DFT results

Within r2SCAN+D4, oxygen (Fmmm, orthorhombic) is found to have a cell volume per atom of 14.7 Å3/atom. Within HSE06, γ-nickel(II) orthosilicate is found to have a theoretical direct band gap of 4.98 eV. Sb2As2Te3 (R-3m) was studied in r2SCAN+rVV10, where its cell volume per atom equals 27.8 Å3/atom. Within HSE06, disodium sulfide (Pnma, orthorhombic) is found to have a magnetic moment per atom of 0.00 Bohr magnetons per atom. Mn4FeCr3F20 (P-1) was studied in r2SCAN+U, where its theoretical E_gap equals 1.68 eV. K2Au2SnS4 (C222, orthorhombic) was studied in r2SCAN, where its cell volume per atom equals 27.3 Å3/atom. Measurements on K2Au2SnS4 (P-1) find a volume of 26.85 Å³/atom (diffraction). Ba2GdNiO6 (Fm-3m) was studied in r2SCAN+U, where its cell volume per atom equals 14.0 Å3/atom. Within r2SCAN, Rb2O (P4/nmm) is found to have a magnetic moment per atom of 0.00 Bohr magnetons per atom. Within r2SCAN+rVV10, LiThAsTe (R3m) is found to have a cell volume per atom of 27.6 Å3/atom. NaLa3HgO6 (R-3c, rhombohedral) was studied in r2SCANh, where its magnetic moment per atom equals 0.00 Bohr magnetons per atom. ordered Sc0.25Ga0.75N (Pm-3m, cubic) was studied in HSE06, where its theoretical E_gap equals 1.32 eV. Within r2SCAN+U+rVV10 fit to orders, Monte Carlo, Sr2Mn2O5 (Pbam) is found to have a Néel temperature TN from a fit to the energies of magnetic orderings of 361 K. In experiments on it, the Néel temperature is 375 K (by neutron diffraction, on a powder). ScRe2 (Fd-3m, cubic) was studied in r2SCAN, where its cell volume per atom equals 17.2 Å3/atom. When ScRe2 (P63/mmc) is measured, the volume is 17.23 Å³/atom (diffraction). rhombohedral trinickel diselenide (double counting: fixed, kelvin: 600) was studied in PBEsol+DMFT at 600 K with a fixed double counting, paramagnetic, where its band gap of the paramagnetic state from DMFT equals 0.0 eV, its correlation-induced mass enhancement calculated with DMFT equals 1.5, its DMFT Sommerfeld coefficient Cel/T per formula unit equals 8.0 mJ/(mol K²), its largest long-time local moment (z component, paramagnetic DMFT) equals 0.1 μ_B and its maximum DMFT instantaneous local moment √⟨m_z²⟩ equals 1.02 μ_B. CuIn5Te8 (P-42m, tetragonal) was studied in r2SCAN+rVV10, where its theoretical E_gap equals 0.67 eV. In experiments on CuIn5Te8 (alloy, I-42m), the band gap is 0.94 eV (UV-vis absorption). Sr2NBr (R-3m) was studied in HSE06, where its theoretical direct band gap equals 2.96 eV and its density ρ equals 4.56 g/cm³. Within r2SCAN, CsK3B12H32 (Pmm2) is found to have a cell volume per atom of 10.2 Å3/atom. Within r2SCAN, ScNiB2 (Pnma, orthorhombic) is found to have a cell volume per atom of 10.3 Å3/atom. Within HSE06, Ba4P2O (Cmce, orthorhombic) is found to have a theoretical E_gap of 1.62 eV. Within PBE, LaOsIr3B4 (P2) is found to have a density ρ of 13.28 g/cm³, a formation energy ΔEcp relative to the most competing phases of 18 meV per atom, an E_coh per atom of 7.16 eV/atom and a total density of states (TDOS) at EF of 0.33 per eV per atom. vacancy-ordered double perovskite cesium hexaiodostannate(IV) was studied in r2SCAN, where its density ρ equals 4.59 g/cm³, its formation energy ΔEcp relative to the most competing phases equals -43 meV per atom and its E_coh per atom equals 2.43 eV/atom. WAlSi (P3_212, trigonal) was studied in r2SCAN, where its cell volume per atom equals 14.2 Å3/atom. Within r2SCAN, Co5Ni3B7 (Imm2, orthorhombic) is found to have a cell volume per atom of 8.0 Å3/atom. Na2MoCl4 (P4/mcc, tetragonal) was studied in r2SCAN+U+rVV10, where its density ρ equals 2.66 g/cm³ and its formation energy ΔEcp relative to the most competing phases equals 124 meV per atom.